Calculated properties

formula; symmetry; case; method; remark; result; measured
Pb₃S₂Se; P3̄m1; +1.5% uniaxial strain along [0001]; DFT (PBEsol); -; average transverse strain -0.515 %; -
BC2N; P2221; -1.6% biaxial strain in the (010) plane; DFT (PBE); -; static dielectric constant κ 6.6; -
LaYNb₂O₈; P2; -; HSE06@PBE; -; calculated direct band gap 5.699 eV; -
LaLuSc₂O₆; P3̄m1; +1% biaxial strain in the (0001) plane, other dimensions held; CHGNet 0.3.0 (machine-learned potential); -; "ΔE vs. the undeformed cell 3.031 meV/atom; average in-plane stress (σxx + σyy)/2 (tensile > 0) 3.296 GPa"; -
alpha-CuAlCl₄; -; -; PBEsol0; -; calculated electronic band gap 5.16 eV; optical gap = 4.39 eV (powder, diffuse reflectance)
MgZnO₂; P3m1; P3m1 order with 33% unlike pairs; WC; doubtful: it includes the strain energy of another functional's geometry; ΔHf -2.05 eV atom⁻¹; -
SnSSe; C2/m; -1.5% uniaxial strain along [010]; PBE+D3(BJ); -; "cell length a 13.56 Å; length of lattice vector b 3.703 Å; unit-cell edge length c 6.512 Å; crystal density 5.315 g/cm^3; mean nearest-neighbour distance 2.628 Å; minimum distance from Se to its nearest neighbors 2.704 Å"; -
SiO₂; Ima2; -; WC; -; conduction-band effective mass 1.29 m0; SiO2 (amorphous): electron mass = 0.5 m_e (film, tunnelling effective mass, thermally grown thin oxide, Fowler-Nordheim tunnelling)
Ge₂BiIn₃Te₈; Pm; -; DFT (PBEsol); -; volume 29.0 Å³ per atom; -
CoNi₃Si₈; Pmmm; -; PET-OMAD-S (machine-learned potential); -; volume 12.8 Å³ per atom; -
CsCl-type AgF; -; +2% biaxial strain in the (001) plane; PET-OMat-S (machine-learned potential); -; volume 14.1 Å³ per atom; unstrained AgF (Fm-3m): volume = 14.89 Å³/atom (diffraction)
VS₂; -; 2D form; DFT (PBE); -; "max. atomic spin moment ms 0.882 μB; density of states within about 0.2 eV of the Fermi energy 0.297 states/eV per atom; spin polarization near the Fermi level -13.88 %"; -
Na₂O; Pnma; +3% uniaxial strain along [100]; DFT (PBE); -; "cell length a 6.311 Å; length of lattice vector b 3.735 Å; unit-cell edge length c 7.080 Å; crystal density 2.467 g/cm^3; mean nearest-neighbour distance 2.371 Å; minimum distance from Na to its nearest neighbors 2.357 Å"; unstrained Na2O (Fm-3m): density = 2.395 g/cm³
CdPbAsCl; P3m1; -; RPBE; -; density of states within about 0.2 eV of the Fermi energy 0.232 states/eV per atom; -
HfZrN2; P4/mmm; -; DFT (PBEsol); -; volume 11.6 Å³ per atom; -
Pb₂ZrSnO₆; R3m; -0.75% uniaxial strain along [0001]; DFT (PBE); -; average transverse strain 0.171 %; -